Computed values

At the MS2 level, a two-dimensional crystal of CrSiTe3 shows a largest spin moment on one atom of 2.768 μB.
At the PBE level, Fe7Co3Pd3Ni (P4mm) (+3.6% (001) biaxial strain, out-of-plane dimension fixed) shows a largest spin moment on one atom of 3.112 μB and a mean in-plane stress, positive in tension of 10.53 GPa.
In experiments on BiFeO3 (R3c) at ambient pressure, the ordered moment is 3.8 μB (for Fe, approximate). According to LDA, BiFeO3 (P4mm) (pressurized to 2 GPa) has a largest spin moment on one atom of 3.538 μB.
According to PBEsol, NaKNiF4 (I4mm) has a largest spin moment on one atom of 1.706 μB and a hole mass (harmonic mean over directions) of 1.241 m_e.
According to r2SCAN, La4Al3FeO12 (Im-3m) (under biaxial strain of +1.2% in the (001) plane) has a largest spin moment on one atom of 4.101 μB.
At the r2SCAN level, FeN (Fm-3m) (remark: not the ground state; doubtful) shows a largest spin moment on one atom of 3.113 μB.
According to r2SCAN, Mn2As3O10 (P21/m) has a largest spin moment on one atom of 4.200 μB.
In the lab, Li2NiW2O8 (P-1) shows an ordered moment of 1.8 μB (for Ni, at 1.5 K, by neutron diffraction, on a powder). At the LDA+U level, Li2NiW2O8 (P-1) (under biaxial strain of -1% in the (010) plane) shows a largest spin moment on one atom of 1.725 μB.
According to PBE+U, CoCO3 (R-3c) has a largest spin moment on one atom of 2.765 μB.
At the PBE level, CaNi4C (P6/mmm) shows a largest spin moment on one atom of 0.000 μB.
At the PBE level, La2FeAlO6 (R-3) (+1.5% (0001) biaxial strain, out-of-plane dimension fixed) (remark: not the ground state) shows a largest spin moment on one atom of 3.799 μB, an energy relative to the unstrained cell of 6.698 meV/atom and a mean in-plane stress, positive in tension of 5.852 GPa.
In the lab, Mn5O8 (C2/m) shows an ordered moment of 3.8 μB (for Mn, 9 K, neutron powder diffraction). According to PBE, Mn5O8 (C2/m) has a largest spin moment on one atom of 4.508 μB.